Simulation summary

Calculations on Mg5CdTe6 [Pm] with DFT (r2SCAN) yield a volume of 34.0 Å³/atom. With r²SCAN+D3(BJ), we obtain for BeS [P-3m1] (-2% (0001) biaxial strain) (remark: without LO-TO splitting) a highest zone-center phonon of 642 cm-1. With r²SCAN+D3(BJ), we obtain for CsMgAgSe2 [Cmme] a hole mass (harmonic mean over directions) of 0.766 m_e. Calculations on LiBaIrH6 [F-43m] with revTPSS yield a theoretical band gap of 3.37 eV. Calculations on RbTlPb2Cl6 [R3] with TASK yield a theoretical band gap of 4.35 eV. Calculations on CaMg2Sb2 [P-3m1] with DFT (PBEsol) yield a mean lattice thermal conductivity at 300 K of 5.215 W/(m K), a lattice thermal conductivity across the c axis at 300 K of 5.196 W/(m K), a lattice thermal conductivity along the c axis at 300 K of 5.252 W/(m K) and a mean lattice thermal conductivity at 300 K with a single isotope of each element of 5.272 W/(m K). In experiments on CaMg2Sb2 (P-3m1), the thermal conductivity is 4.55 W/(m K) (polycrystal, 295 K, laser flash). With DFT (LDA), we obtain for CaZrO3 [R3c] a lowest optical phonon at the zone centre (negative if imaginary) of 183.2 cm⁻¹. With SCAN+rVV10, we obtain for SiO2 [P6322] (+2.4% uniaxial strain along [0001]) a volume of 15.5 Å³/atom. Experimentally, unstrained SiO2 (P3221) has a volume of 12.58 Å³/atom (298 K, diffraction). With DFT (r2SCAN), we obtain for MoGeSi [C2/m] a lattice constant a of 8.633 Å, a lattice constant b of 3.262 Å, a lattice constant c of 6.527 Å, a density of 7.673 g/cm³, a mean distance to the nearest neighbour of 2.623 Å and a β of the conventional cell of 112.1 °. With DFT (PBEsol), we obtain for InGaAl4P6 [P3m1] a static dielectric constant of 11.4. Calculations on CdInBiTe [R3m] with PET-OMAD-S (machine-learned potential) yield a lowest optical phonon at the zone centre (negative if imaginary) of 25.47 cm⁻¹, a mean lattice thermal conductivity at 300 K of 3.258 W/(m K), a lattice thermal conductivity across the c axis at 300 K of 3.262 W/(m K), a lattice thermal conductivity along the c axis at 300 K of 3.250 W/(m K) and a mean lattice thermal conductivity at 300 K with a single isotope of each element of 3.277 W/(m K). With vdW-DF-cx, we obtain for Pd5Pt [P4/mmm] (cell parameters taken from Pd5Ni) a density of states within about 0.2 eV of the Fermi level of 1.958 states/eV per atom.